Calculated properties

Formula; Space group; Case; Functional; Volume [A^3/atom]; lab value
Al3Sc2SiGe; P-1; P-1 order with 0% unlike pairs; r²SCAN; 17.3; -
87R-carborundum; -; -1.2% biaxial strain in the (11-20) plane; r²SCAN; 10.1; unstrained SiC (R3m): volume 10.36 Å³/atom (diffraction)